Simulation summary

SevenNet-0 (machine-learned potential) gives ordered Sn0.25Ge0.75Se0.25Te0.75 in Cm, no. 8 a bulk modulus B of 30 GPa. Experiment gives CoFe (Pm-3m) a bulk modulus of 188 GPa (300 K). r²SCAN gives CoFe in P-6m2, no. 187 a bulk modulus B of 307 GPa. Experimentally, Ru (hcp, P63/mmc) has a bulk modulus of 348 GPa (powder, 300 K, diamond-anvil cell x-ray diffraction). RPBE predicts that fcc ruthenium has a bulk modulus B of 292 GPa. PET-OMat-S (machine-learned potential) gives Al2CS in P3m1 a bulk modulus B of 90 GPa. GGA-PBE gives SnHfO4 in Cmmm, no. 65 a bulk modulus B of 191 GPa. GGA-PBEsol predicts that ordered Hg0.25Mg0.75S0.75Se0.25 in P3m1, no. 156 has a bulk modulus B of 56 GPa. As measured, Si (Fd-3m) has a bulk modulus of 99 GPa (diamond). GGA-PBE predicts that diamond cubic Si in Fd-3m has a bulk modulus B of 89 GPa. Experimentally, InAs (4-coordinated, F-43m) has a bulk modulus of 59.2 GPa. GGA-PBEsol predicts that indium arsenide in P6_3/mmc, no. 194 has a bulk modulus B of 70 GPa.